Simulation summary

GGA-PBEsol predicts that GaLuO3 in R-3 has a compression modulus of 184 GPa. PBE+D3(BJ) gives WMoSe4 in P-6m2 (+4.5% biaxial strain in the (0001) plane) a calculated E_g^dir of 0.940 eV. Measurements on unstrained WMoSe4 (alloy, P63/mmc) find a smallest direct gap of 1.56 eV (optical absorption at room temperature). GGA-PBE gives HfSiO4 in Cmmm (+4.5% shear strain between [010] and [100]) an effective mass of electrons of 0.53 mₑ. GGA-PBEsol predicts that Ge9Si7 in Cm has an average volume per atom of 21.4 Å3/atom. GW (G0W0@PBE) gives In3GaSe2S2 in P3m1 (at 6 gigapascals) a calculated E_g^dir of 1.575 eV. PET-MAD-S 1.6 (machine-learned potential) gives SnSi5Ge6 in C2 a Voigt–Reuss–Hill shear modulus of 42.69 GPa, an E_VRH of 107.3 GPa, a Poisson's ratio (Voigt–Reuss–Hill average) of 0.256, an empirically estimated Vickers hardness of 6.446 GPa, an aggregate compressional wave velocity V_P of 5.516 km/s and a speed of sound (shear waves, polycrystal) of 3.158 km/s. revPBE+D3(BJ) predicts that In2Al3P2As3 in Imm2 (using the Ga2Al3P2As3 cell parameters) has a hole effective mass (harmonic mean over directions) of 0.261 mₑ. GGA-PBEsol gives K2Li2AsBr in R3m (at 2 gigapascals) a calculated energy band gap of 0.31 eV.